Computed values

We ran Boltzmann equation in PET-OMat, on a structure that the potential relaxed and DFT didn't on GeV2O6 (C2/m, monoclinic) (temperature: 300) (remark: without scattering by spins) and found that its mean lattice thermal conductivity κ_L at room temperature (BTE, machine learning potential) is 15.43 W/m·K, its highest principal lattice thermal conductivity at room temperature from the Peierls–Boltzmann equation with a machine-learned force field is 22.21 W/m·K, its lowest directional lattice thermal conductivity at room temperature from the Boltzmann transport equation with a machine-learning interatomic potential is 11.20 W/m·K, its MLIP-based Boltzmann-transport lattice thermal conductivity anisotropy (highest/lowest direction) at room temperature is 1.98, its direction-averaged LTC in the isotopically pure limit at room temperature (MLP-based phonon BTE) is 15.56 W/m·K and its a-axis lattice thermal conductivity at room temperature (BTE, machine-learned potential) is 12.42 W/m·K.
We ran r²SCAN+rVV10 on CuCdGe3As5 (Cc, monoclinic) and found that its B_0 is 70 GPa.
When Sr3LaSi8 (P-4m2, tetragonal) (spin-orbit: if heavy) is calculated with r2SCAN, the α²F-weighted log-average phonon energy from r2SCAN, including any correction for SOC is 21.4 meV, the clean-limit London penetration depth (r2SCAN, with any spin-orbit correction) is 71 nm, the intrinsic coherence length ξ_0 (r²SCAN, SOC-corrected where applicable) is 1102 nm and the product λ⟨ω²⟩ of EPC constant and mean square phonon frequency in r2SCAN, with any SOC correction is 300 meV².
When Ca3Hg3Sb4 (I-43d, cubic) (temperature: 300, bands: hse06, doping: 19) is calculated with Boltzmann transport with scattering in proportion to the density of states (r²SCAN's bands fitted to HSE06's, with spin-orbit coupling), the thermoelectric power for 10¹⁹ electrons/cm³ at room temperature in the DOS scattering model is -166 uV/K and the p-type Seebeck coefficient S (10¹⁹ cm⁻³, 300 K, DOS-proportional scattering) is 265 uV/K.
When MnCoGa2 (P2_1/c, monoclinic) is calculated with r2SCAN, the largest atomic magnetic moment is 3.81 Bohr magnetons, the μ_0M_s is 0.00 T, the modulus of the electron spin polarization P(E_F) is 0.00 % and the energy gain of the FM state over the most stable alternative spin configuration is -16.9 meV per magnetic atom. Measurements on MnCoGa2 (Fm-3m) find a saturation moment per atom of 0.335 μB (5 K, magnetometry).
We ran PBEsol on NiAs-type CrTe (P6_3/mmc, hexagonal) and found that its phonon-limited resistivity along the most conductive direction at room temperature is 23.59 uOhm cm, its mean spin polarization of the phonon-limited electrical conductivity is 6 %, its magnitude of the average transport spin polarization (electron–phonon scattering only) is 6 % and its largest phonon-limited transport spin polarisation along any direction is 12 %.
We ran HSE06 on ordered GeAs1.5P0.5 (Pmm2, orthorhombic) and found that its formation energy from the elements is -0.03 eV/atom.
We ran r2SCAN on Ti3C2Se (P6_3/mmc, hexagonal) and found that its logarithmic average phonon frequency ω_log is 37.4 meV and its r2SCAN-calculated λ × mean-squared phonon energy is 278 meV².